Simulation summary

orthorhombic C4 Nb1 Sc1 Ti2 (space group No. 74); PET-OMAD-S (machine-learned potential); average volume per atom 10.7 Å³ per atom
tetragonal Al1 Cs1 Te2 (space group No. 140); HSE06 hybrid DFT; average volume per atom 38.2 Å³ per atom
TiCo2Ga3 (space group Cmcm); DFT (PBEsol); average volume per atom 13.6 Å³ per atom
monoclinic As1 In8 P2 Sb5 (space group No. 8); N12; average volume per atom 31.3 Å³ per atom
tetragonal Ga2 Pd1 Ru1 (space group No. 123); DFT (PBEsol); average volume per atom 13.8 Å³ per atom
monoclinic Hf1 O10 V1 W2 (space group No. 8); r2SCAN meta-GGA; average volume per atom 13.3 Å³ per atom
hexagonal Laves phase NbCr2; SevenNet-0 (machine-learned potential); average volume per atom 14.1 Å³ per atom; vs measured: NbCr2 (Fd-3m): volume 14.13 Å³/atom (diffraction)
hexagonal Al1 Cu2 Hf1 (space group No. 194); PET-OMat-S (machine-learned potential); average volume per atom 15.2 Å³ per atom
rhombohedral B2 In1 O6 Tl1 (space group No. 148); r2SCAN meta-GGA; average volume per atom 11.0 Å³ per atom
Y4Pd2Ag (space group R-3m); r2SCAN meta-GGA; average volume per atom 24.6 Å³ per atom
hexagonal Ga3 Ge2 Ni1 Sc3 (space group No. 189); SevenNet-0 (machine-learned potential); average volume per atom 16.9 Å³ per atom
KIrSe2 (space group R-3m); r2SCAN meta-GGA; average volume per atom 22.9 Å³ per atom
Al2InGaSe2S2 (space group Cm); r²SCAN+D3(BJ); average volume per atom 24.4 Å³ per atom
Pt5Pd (space group P2/m); HSE06 hybrid DFT; average volume per atom 15.2 Å³ per atom
tetragonal Sc1 Zn3 Zr2 (space group No. 123); DFT (PBEsol); average volume per atom 17.8 Å³ per atom
orthorhombic Ca1 Cu1 N1 Sr1 (space group No. 63); r2SCAN meta-GGA; average volume per atom 21.4 Å³ per atom